* VTi3Si2Ge2 (space group Pmmm): MACE-MPA-0 (machine-learned potential) (remark: without LO-TO splitting) highest Γ-point phonon frequency 347 1/cm
* Na₃LiCl₄ (space group Imm2): DFT-r2SCAN average electron effective mass 0.48 m0
* LiZnSb (lithium zinc antimonide) (space group F4̄3m): PET-OMAD-S (machine-learned potential) cell volume per atom 21 Å^3/atom
* stannite-type Cu₂CdGeTe₄, +0.8% [001] uniaxial strain: GW (G0W0@HSE06) calculated band gap 0.6 eV
* CaHfN₂ (space group P4/nmm): B3PW91 calculated smallest valence-to-conduction band gap at the same k-point 3.226 eV
* Au₃Pt (space group I4/mmm): PET-MAD-S 1.6 (machine-learned potential) cell volume per atom 17 Å^3/atom
* ceria (CeO₂), biaxial ε∥ = +1%, (001) plane: DFT-r2SCAN strain energy 2.848 meV atom⁻¹, mean biaxial stress (tension positive) 3.966 GPa
* Ba₂ZnWO₆ (barium zinc tungstate) (space group I4/mmm), cell parameters taken from Sr₂ZnWO₆: DFT-PBEsol wavenumber of the lowest-lying optical phonon at the Brillouin zone centre (negative if imaginary) 99.57 1/cm, relative permittivity εr (electronic contribution, averaged over directions) 5.076, direction-averaged n(0) 2.253, double refraction (ne − no) -0.003
* InGaAl₄P₂Sb₄ (space group Cm): HISS+SOC calculated smallest valence-to-conduction band gap at the same k-point 1.687 eV
* LaYCuZn (space group F4̄3m), cell parameters taken from LaYAgZn: DFT-HSE06 (remark: without LO-TO splitting) highest Γ-point phonon frequency 123 1/cm
* CoB (cobalt monoboride) (space group Pnma), biaxial ε∥ = +1.6%, (001) plane: r²SCAN+rVV10 cell volume per atom 8 Å^3/atom [measured: unstrained CoB (Pnma): volume 7.86 Å³/atom (diffraction)]
* ZnHgTeSe (space group Cm): DFT-r2SCAN formation enthalpy -0.4 eV per atom
* LaAgO (space group P4/nmm): HISS cell volume per atom 22 Å^3/atom
* Ga₂AlAsSb₂ (space group I4̄m2): DFT (LDA) cell volume per atom 21 Å^3/atom
* zinc-blende CdSe (space group F-43m), +3% uniaxial strain along [110], other dimensions held: DFT (LDA) strain energy 6.305 meV atom⁻¹, longitudinal stress in uniaxial tension (+) or compression (−) 2.385 GPa
* Ta₅Pt (space group P2/m): MACE-MPA-0 (machine-learned potential) cell volume per atom 18 Å^3/atom
* AgGaI₄ (space group I4̄): DFT-PBEsol hole effective mass mh* harmonically averaged over directions 0.745 m0, arithmetic mean of the Voigt and Reuss shear moduli 5.13 GPa, Hill Young's modulus EH 12.79 GPa, elastic stiffness constant C11 12.33 GPa, elastic stiffness constant C12 3.60 GPa
* GeSi₈C (space group R3m): DFT-HSE06 average DOS within approximately ±0.2 eV of the Fermi level 0.022 states/eV per atom
* D022 tantalum trialuminide, biaxial ε∥ = -1%, (100) plane: DFT-PBEsol calculated band gap 0.0 eV [measured: unstrained TaAl3 (I4/mmm): band gap 0 eV (metallic, no gap)]
* BAl₂N₃ (space group Cc), biaxial ε∥ = -1%, (100) plane: DFT-HSE06 calculated smallest valence-to-conduction band gap at the same k-point 4.601 eV
* BaLa₂SnO₆ (space group R3), +1.5% [0001] uniaxial strain: DFT-PBEsol (remark: without LO-TO splitting) highest Γ-point phonon frequency 554 1/cm
* ScCu₃AuSn (space group R3m): PET-MAD-S 1.6 (machine-learned potential) cell volume per atom 16 Å^3/atom
* Ga₂Al₅P₄Sb₃ (space group R3m): DFT-PBEsol (remark: without LO-TO splitting) highest Γ-point phonon frequency 433 1/cm
* 6H-cadmium iodide (space group P3m1): PET-OMAD-S+D3(BJ) (machine-learned potential) cell volume per atom 32 Å^3/atom [measured: CdI2 (R-3m): volume 35.47 Å³/atom (diffraction)]